Simulation summary

Ga7P3As2Sb2 (R3m)
functional: DFT-r2SCAN
lowest optical phonon at the zone centre (negative if imaginary): 34.02 cm⁻¹

InGaTe (P3m1), +2% uniaxial strain along [0001]
functional: r2SCAN+SOC
volume: 27.5 Å³/atom

MoWReS5Te (Cm)
functional: r2SCAN+D3(BJ)
density: 7.221 g/cm³
mean distance to the nearest neighbour: 2.415 Å
lattice constant a: 17.02 Å
lattice constant b: 3.198 Å
lattice constant c: 6.610 Å
β of the conventional cell: 105.4 °

Hf4IrAu (P4/mmm)
functional: DFT-r2SCAN
density of states within about 0.2 eV of the Fermi level: 0.470 states/eV per atom

Ag2ScGaSe4 (I-4)
functional: PET-MAD-S 1.6 (machine-learned potential)
volume: 26.3 Å³/atom

YNiLiSi2 (I-4m2)
functional: DFT-r2SCAN
density: 4.505 g/cm³
mean distance to the nearest neighbour: 2.497 Å
lattice constant a: 3.968 Å
lattice constant c: 9.866 Å
mean distance from the Li site to its 4 nearest neighbours: 2.360 Å

TaCuZn2 (P4mm)
functional: DFT-HSE06
volume: 14.6 Å³/atom

B2NP (P-4m2), (110) biaxial strain, ε∥ = +2.4%, ε⊥ = 0
functional: DFT-HSE06
calculated smallest direct gap: 2.283 eV

Ba2LaRuO6 (R-3), +2% axial strain along [11-20] at fixed cross-section
functional: optB88-vdW
remark: not the ground state
largest spin moment on one atom: 1.963 μB
experiment: unstrained Ba2LaRuO6 (P-1): ordered moment = 1.96 μB (powder, for Ru, neutron diffraction)

spinel MgV2O4, uniaxial strain ∥ [001]: -1.6%
functional: DFT-r2SCAN
remark: not the ground state
density: 4.276 g/cm³
mean distance to the nearest neighbour: 1.974 Å
shortest distance from O to its first shell of neighbours: 1.959 Å
longest distance from O to its first shell of neighbours: 2.023 Å
mean transverse strain: 0.816 %
experiment: unstrained MgV2O4 (spinel, Fd-3m): density = 4.246 g/cm³ (X-ray density)

Ba2RuAlO6 (Fm-3m)
functional: DFT-r2SCAN
remark: not the ground state; without LO-TO splitting
highest zone-center phonon frequency: 724 cm-1

Al3NPAs (P3m1)
functional: SCAN
remark: doubtful: it includes the strain energy of another functional's geometry
formation energy: -0.64 eV/atom

Y4Au3Zn (P4/mmm)
functional: DFT-PBEsol
bulk modulus: 87 GPa

ordered Mg0.2Zn0.8S0.6Se0.4 (R3m), uniaxial strain ∥ [1-100]: +1.2%
functional: DFT-PBEsol
calculated smallest direct gap: 1.442 eV

zinc telluride (P6_422), -2.4% axial strain along [1-100] at fixed cross-section
functional: evGW0@r2SCAN
calculated band gap: 1.52 eV
experiment: unstrained ZnTe (zinc blende, F-43m): band gap = 2.25 eV

Gd4Pd3PtBi4 (P-43m)
functional: DFT-PBEsol
net magnetic moment: 2.33 μB/atom

Ti2Ta5Mo (I4/mmm)
functional: DFT-HSE06
formation energy: 0.03 eV/atom

HfRuAl2 (F-43m)
functional: DFT-HSE06
calculated smallest direct gap: 0.460 eV

VIrGa (I4mm)
functional: r2SCAN+rVV10
density of states within about 0.2 eV of the Fermi level: 0.702 states/eV per atom
mean Fermi velocity: 3.250 10⁵ m/s
Drude plasma energy (mean over directions): 4.295 eV
Drude plasma energy (in the basal plane): 3.667 eV
Drude plasma energy (along c): 5.334 eV
resistivity times mean free path, ρλ (mean over directions): 10.92 10⁻¹⁶ Ω m²

LiAlSiO4 (I-4)
functional: DFT-PBEsol
remark: without LO-TO splitting
highest zone-center phonon frequency: 929 cm-1

LaNi2Ga (R-3m)
functional: DFT-r2SCAN
formation energy: -0.51 eV/atom

Rb2InLuS4 (P2/m)
functional: SevenNet-l3i5 (machine-learned potential)
remark: without LO-TO splitting
highest zone-center phonon frequency: 271 cm-1

TiWAl (I4mm)
functional: MS0
density of states within about 0.2 eV of the Fermi level: 1.030 states/eV per atom
mean Fermi velocity: 2.397 10⁵ m/s

Ag3VTe4 (P-43m)
functional: DFT-r2SCAN
remark: without LO-TO splitting
highest zone-center phonon frequency: 259 cm-1

ordered Ta0.75Nb0.25CoGe (P-43m), uniaxial strain ∥ [110]: -0.5%
functional: DFT-r2SCAN
remark: without LO-TO splitting
highest zone-center phonon frequency: 321 cm-1

YHf2NbO8 (I-4)
functional: DFT-PBEsol
volume: 11.4 Å³/atom

BaAuZn2Sn (I4mm)
functional: vdW-DF3-opt1
remark: doubtful: it includes the strain energy of another functional's geometry
formation energy: -0.48 eV/atom

ScGa4AlN6 (P3m1)
functional: DFT-PBEsol
mean electron effective mass: 0.21 m_e

Al3PAsSb (C222_1)
functional: DFT-r2SCAN
lowest optical phonon at the zone centre (negative if imaginary): 82.09 cm⁻¹
mean lattice thermal conductivity at 300 K: 33.40 W/(m K)
mean lattice thermal conductivity at 300 K with a single isotope of each element: 33.84 W/(m K)

GeSiC (P3m1), -3% uniaxial strain along [0001], other dimensions held
functional: DFT-HSE06
density of states within about 0.2 eV of the Fermi level: 0.136 states/eV per atom
energy relative to the unstrained cell: 14.34 meV/atom
uniaxial stress, positive in tension: -11.15 GPa

Sr2TeBr2 (R-3m), uniaxial strain ∥ [0001]: +1.5%
functional: rVV10
volume: 37.3 Å³/atom

LaLuNi6Cu4 (P6/mmm)
functional: HISS+SOC
calculated band gap: 0.00 eV